DFT results

Compound & Symmetry & Case & Functional & Result & measured \\
\hline
Mg$_{2}$GeO$_{4}$ & #164 & - & rigid-ion Morse (force field) & elastic constant C$_{44}$ 53.79 GPa; isotropic Poisson ratio (VRH) 0.307; longitudinal acoustic velocity (polycrystalline average) 6.684 km s⁻¹; transverse sound velocity v$_{t}$ of the polycrystalline aggregate 3.529 km s⁻¹; Debye characteristic temperature from elastic data 521.8 K & Mg2GeO4 (olivine structure, Pnma): longitudinal speed of sound = 7.31 km/s (polycrystal, bulk density 4.038 g/cm3), transverse speed of sound = 4.4 km/s (polycrystal, bulk density 4.028 g/cm3) \\
ScRe$_{6}$Ge$_{6}$ & #191 & - & MACE-MPA-0 (machine-learned potential) & E$_{form}$ 0.1 eV atom⁻¹ & - \\
MgCu2SiS4 & Pmn21 & - & PET-OMat-S (machine-learned potential) & bulk modulus B 74 GPa & - \\
NiAgCu2 & P4mm & - & EAM (force field) & bulk modulus B 113 GPa & - \\
CdI2-type SnSe$_{2}$ & - & +0.75% [11$\bar{2}$0] uniaxial strain & GW (G0W0 from PBE) & calculated energy band gap 0.7 eV & unstrained SnSe2 (P-3m1): band gap = 1.0 eV \\
LaScO$_{3}$ & #140 & - & GGA-PBEsol & cell volume per atom 13 Å3/atom & LaScO3 (Pnma): volume = 13.31 Å³/atom (diffraction) \\
zinc-blende ZnSe & - & -2% [111] uniaxial strain & GGA-PBE & cell volume per atom 24 Å3/atom & unstrained ZnSe (F-43m): volume = 22.55 Å³/atom (diffraction) \\
Cr3MoO12 & P4mm & - & r²SCAN & calculated energy band gap 0.0 eV & - \\